Calculated properties

## InGaS2 (P63mc), under +1.5% of biaxial strain in the (0001) plane
PBE+D3(BJ) results
lattice constant a: 3.777 Å
lattice constant c: 15.72 Å

## Sb2S3, nanosheet
PBE results
lattice constant a: 3.921 Å
lattice constant b: 6.795 Å
mean distance to the nearest neighbour: 2.723 Å
height between the outermost atoms: 6.508 Å
mean distance from S to its 3 nearest neighbours: 2.755 Å

## olivine-type Mn2SiS4
PBEsol results
remark: not the ground state
lattice constant a: 12.49 Å
lattice constant b: 7.313 Å
lattice constant c: 5.868 Å
measured: a = 12.688, b = 7.429, c = 5.942 Å (diffraction, on the paper's own axes)

## orthorhombic ZrTiPb2 (Pmma, #51), W replacing Ti (W_Ti), 25% W
LDA results
lattice constant a: 8.370 Å
lattice constant b: 4.046 Å
lattice constant c: 5.041 Å
mean distance from the doped site to its 12 nearest neighbours: 3.137 Å
change in volume per atom: -0.586 %

## monoclinic GaAlAs2 (P2/m, #10), Si replacing As (Si_As) (next to 1 Al, 1 As and 2 Ga), 1 in 16
r2SCAN results
lattice constant a: 6.953 Å
lattice constant b: 4.022 Å
lattice constant c: 7.090 Å
mean distance from the doped site to its 4 nearest neighbours: 2.412 Å
change in volume per atom: -0.344 %

## monoclinic Cr2AlAs (P2_1, #4)
PBEsol results
lattice constant a: 4.657 Å
lattice constant b: 4.715 Å
lattice constant c: 4.751 Å
density: 6.559 g/cm³
mean distance to the nearest neighbour: 2.374 Å
β of the conventional cell: 92.06 °

## rutile GeO2 (P42/mnm)
PBEsol results
lattice constant a: 4.435 Å
lattice constant c: 2.893 Å
density: 6.105 g/cm³
mean distance to the nearest neighbour: 1.890 Å
mean distance from Ge to its 6 nearest neighbours: 1.900 Å
measured: a = 4.4, c = 2.9 Å (tetragonal), density 6.239 g/cm³ (tetragonal, 298 K)

## Hf2ZrTiSi4 (Pm)
PBE results
lattice constant a: 5.219 Å
lattice constant b: 3.754 Å
lattice constant c: 6.858 Å

## monoclinic CaCd2C3N6 (C2/m, #12)
r2SCAN results
lattice constant a: 6.218 Å
lattice constant b: 10.76 Å
lattice constant c: 5.324 Å
density: 3.896 g/cm³
mean distance to the nearest neighbour: 1.523 Å
β of the conventional cell: 112.8 °

## Sr2ZnN2 (I4/mmm), Al substituting for Zn, 1 in 5
PBEsol results
lattice constant a: 3.820 Å
lattice constant c: 12.73 Å
mean distance from the doped site to its 2 nearest neighbours: 1.772 Å
change in volume per atom: 0.545 %

## orthorhombic Sc3Ta3Al2N2 (Amm2, #38)
PBEsol results
lattice constant a: 8.623 Å
lattice constant b: 3.235 Å
lattice constant c: 11.02 Å

## monoclinic Hg2Zn3S2Se3 (Cm, #8), Ga replacing Hg (Ga_Hg) (next to 3 S and 1 Se), 1 in 6
PBEsol results
lattice constant a: 7.000 Å
lattice constant b: 4.042 Å
lattice constant c: 16.76 Å
mean distance from the doped site to its 4 nearest neighbours: 2.349 Å
change in volume per atom: -0.499 %

## monoclinic Al7InP6As2 (C2, #5), Ge replacing Al (Ge_Al) (site 4 of 4), 1 in 14
PBE results
lattice constant a: 23.09 Å
lattice constant b: 5.641 Å
lattice constant c: 5.635 Å
mean distance from the doped site to its 4 nearest neighbours: 2.483 Å
change in volume per atom: 0.589 %

## trigonal PtCuAl3 (P3m1, #156), Pd replacing Pt (Pd_Pt), under +2% of biaxial strain in the (0001) plane, 1 in 9
PBE results
lattice constant a: 4.325 Å
lattice constant c: 5.036 Å
mean distance from the doped site to its 11 nearest neighbours: 2.693 Å
change in volume per atom: 0.004 %

## monoclinic Ti3Hf2C2N3 (Cm, #8), Si replacing C (Si_C) (next to 3 Hf and 3 Ti), 25% Si
PBEsol results
lattice constant a: 10.38 Å
lattice constant b: 3.147 Å
lattice constant c: 7.767 Å
mean distance from the doped site to its 6 nearest neighbours: 2.401 Å
change in volume per atom: 5.766 %

## MoSe2 (P63/mmc), Fe substituting for Mo, under -2% of biaxial strain in the (0001) plane, 1 in 8
PBE+D3(BJ) results
lattice constant a: 3.213 Å
lattice constant c: 12.78 Å
mean distance from the doped site to its 6 nearest neighbours: 2.445 Å
change in volume per atom: -0.357 %